Calculated properties

ZrNbFe3Co [R3m] by GGA-PBEsol (remark: not the ground state) => volume 12.9 Å³/atom
triclinic In3Al3P5As [P1], Pb substitutional on In (site 2 of 3), 1 in 6 by TM (remark: doubtful: it includes the strain energy of another functional's geometry) => substitutional energy 1.55 eV
monoclinic Sc3Ti2TaN6 [C2/m], vanadium substitutional on Ti, 1 in 6 by HSE12 => total magnetization of the cell 1.409 μ_B
monoclinic Cs2TaF2Br4 [C2/m], neutral F vacancy, 36-atom cell, from the pure elements by r²SCAN => defect formation energy 6.06 eV
AuF2 [Cmce], sheet, 2 layers by r²SCAN+D3(BJ) => mean nearest-neighbour (NN) spacing 2.076 Å, geometric thickness (center to center of the outermost atoms) 4.255 Å, average layer-to-layer distance 2.968 Å
tetragonal Ba2MgCu2 [P4/mbm], neutral Ba vacancy, 40-atom cell, from the pure elements by r²SCAN+SOC (remark: doubtful: it includes the strain energy of another functional's geometry) => defect formation energy 1.52 eV
trigonal In6N3PAs2(10-10) surface [P31m], 5.8 Å film by r²SCAN+D4 => surface energy 0.61 J/m²
orthorhombic Mg4Pd9AuP4 [Cmmm], middle pair by r²SCAN+D3(BJ)-ATM+SOC (remark: doubtful: it includes the strain energy of another functional's geometry) => pair interaction energy E_int (negative values indicate attraction) 0.007 eV
monoclinic SnGe2SiTe4S4 [P2] by MACE-MPA-0+D3(BJ) (machine-learned potential) => volume 28.4 Å³/atom
trigonal CdZn2STe2 [P3m1] by HSE06 => formation energy -0.68 eV per atom
tetragonal Fe2B(1 0 0) surface [I4/mcm], 10.0 Å film by r²SCAN (remark: doubtful) => surface energy 3.36 J/m²
tetragonal In4Ga3Sb7 [I-4m2], neutral In vacancy (site 2 of 2), 28-atom cell by SCAN+rVV10 => computed electronic gap between occupied and empty levels 0.000 eV
orthorhombic La2Rh2Ga [Cmce] by r²SCAN => a-axis lattice constant 5.981 Å, lattice constant b 10.20 Å, unit-cell edge length c 7.221 Å, density 8.342 g/cm³, mean nearest-neighbour (NN) spacing 2.710 Å, Ga–neighbour distance averaged over the 4 closest atoms 2.553 Å [experiment: a = 5.925, b = 9.84, c = 7.502 Å (single crystal, 295 K, single-crystal X-ray diffraction, on the paper's own axes)]
monoclinic Si5C2Sn3 [Cm], neutral Si vacancy (next to 3 C), 30-atom cell by r²SCAN => average outward displacement of the defect's nearest neighbors 0.435 Å, maximum displacement of a host atom from its unrelaxed position 0.791 Å
B2 NiAl [Pm-3m], Mo substituting for Ni, 1 in 16 by GGA-PBEsol => near-Fermi-level density of states (DOS, window half-width ≈ 0.4 eV) 0.486 states/eV per atom
rhombohedral BaCu3S3 [R-3], I substitutional on S, 1 in 12 by optB88-vdW (remark: doubtful: the average over energy may be far from the value at the Fermi level itself, and can even change the other way) => near-Fermi-level density of states (DOS, window half-width ≈ 0.4 eV) 0.512 states/eV per atom
rhombohedral Mg2LaZn2Sn2(11-20) surface [R-3m], 9.4 Å film by r²SCAN => E_vac − EF 3.88 eV
Co2AuSn [Pmmm], neutral Co vacancy (site 1 of 2), under +1% of biaxial strain in the (100) plane ({110} on the underlying tetragonal axes), 32-atom cell by GGA-PBEsol => average outward displacement of the defect's nearest neighbors 0.003 Å, maximum displacement of a host atom from its unrelaxed position 0.116 Å
tetragonal Hf2MoRu [P4/mmm], Mn substitutional on Ru, 1 in 8 by r²SCAN => a-axis lattice constant 3.245 Å, unit-cell edge length c 6.615 Å, average distance from the dopant site to its 8 nearest neighbors 2.783 Å, atomic volume change ΔΩ/Ω0 -0.415 %
tetragonal Co4Pt3Pd2Ni [P4/mmm] by GGA-PBEsol => bulk modulus K 235 GPa
YPdAuIn [F-43m] by r²SCAN => volume 20.1 Å³/atom
rhombohedral RbBrCl2 [R-3m], neutral Rb vacancy, 48-atom cell, from the pure elements by r²SCAN+D3(BJ) (remark: doubtful: it includes the strain energy of another functional's geometry) => defect formation energy 5.55 eV
SnSe [I4/mmm], (110) surface, 9.1 Å film by r²SCAN => VBM depth below vacuum 4.48 eV [experiment: SnSe (orthorhombic (GeS-type, Pnma)): ionisation energy = 4.92 eV ((100) face, XPS secondary cut-off)]
orthorhombic W2Ir3Co3 [Amm2], Pt substitutional on Ir (site 1 of 2), 1 in 12 by BEEF-vdW => near-Fermi-level density of states (DOS, window half-width ≈ 0.4 eV) 0.724 states/eV per atom, DOS spin polarization near EF -1.95 %, total magnetization of the cell 7.582 μ_B, maximum spin magnetic moment on a single atom 0.885 μ_B
monoclinic Au8In [C2/m], neutral interstitial C, 27-atom cell, In-rich by HSE06 (remark: doubtful: it includes the strain energy of another functional's geometry) => defect formation energy 5.03 eV
tetragonal Hf4RhIn [P4/mmm] by r²SCAN => near-Fermi-level density of states (DOS, window half-width ≈ 0.2 eV) 0.608 states/eV per atom
orthorhombic InGeI3 [Cmcm] by HSE06 => computed lowest direct band-gap energy E_dir 2.406 eV
TiAuAl [I4mm], (110) surface, 6.2 Å film by rVV10+SOC => near-Fermi-level density of states (DOS, window half-width ≈ 0.2 eV) 0.947 states/eV per atom
trigonal Rb2MgCrH6 [P-3m1] by LAK => volume 16.0 Å³/atom
orthorhombic TeO2(0 1 0) surface [Ima2], 13.1 Å film by r²SCAN => computed band gap 2.97 eV [experiment: bulk TeO2 (α, P41212): optical gap = 3.75 eV]
Co4NiCu [P-6] by GGA-PBEsol => near-Fermi-level density of states (DOS, window half-width ≈ 0.4 eV) 1.027 states/eV per atom, DOS spin polarization near EF -65.80 %, maximum spin magnetic moment on a single atom 1.675 μ_B
triclinic ZnVO3(0 0 1) surface [P-1], 5.0 Å film by HSE06 => electron affinity 3.64 eV